Simulation summary

trigonal Nb4TaV [P-3m1] by r²SCAN => site moments (Ta) 0.18 μB, site moments (V) 1.64 μB
monoclinic CoFe5 [C2/m] by r²SCAN => site moments (Co) 1.90 μB
tetragonal Cu2MgMnS4 [I-42m] by r²SCAN => site moments (Cu) -0.28 μB, site moments (Mn) 3.62 μB, site moments (S) -0.10 μB
hexagonal Au5Eu [P6/mmm] by r²SCAN => site moments (Eu) 6.86 μB [measured: ordered moment 7 μB (single crystal, for Eu, 2 K, saturation magnetisation)]
rhombohedral Co3GeY2 [R-3m] by r²SCAN => site moments (Y) -0.23 μB, site moments (Co) 1.70 μB, site moments (Ge) -0.03 μB
trigonal CrGdO6Po [P-31c] by r²SCAN => site moments (O) 0.00 μB
cubic B6Co21Sc2 [Fm-3m] by r²SCAN => site moments (Sc) -0.25 μB, site moments (B) -0.10 μB
hexagonal FeNb2V3 [P6_3/mmc] by r²SCAN => site moments (V) -0.20 μB, site moments (Fe) 1.73 μB
trigonal Al2EuO8Si2 [P-3] by r²SCAN => site moments (Eu) 6.83 μB
monoclinic Au2F8Fe [P2_1/c] by r2SCAN+U => site moments (Fe) 4.00 μB, site moments (Au) -0.22 μB
tetragonal B2Co5Nb3 [P4/mbm] by r²SCAN => site moments (B) -0.04 μB
VMnIrZn [F-43m] by r²SCAN => site moments (V) -1.32 μB, site moments (Mn) 3.45 μB, site moments (Ir) 0.26 μB
monoclinic GaIrNi3 [P2_1/c] by r²SCAN => site moments (Ir) 0.44 μB
rhombohedral Mg4MnN8Ta3 [R-3m] by r²SCAN => site moments (Mn) 3.84 μB
orthorhombic Co2Sn2Ti [Pmmn] by r²SCAN => site moments (Ti) -0.11 μB
tetragonal CrInZr2 [P4/mmm] by r²SCAN => site moments (Zr) -0.30 μB, site moments (Cr) 1.66 μB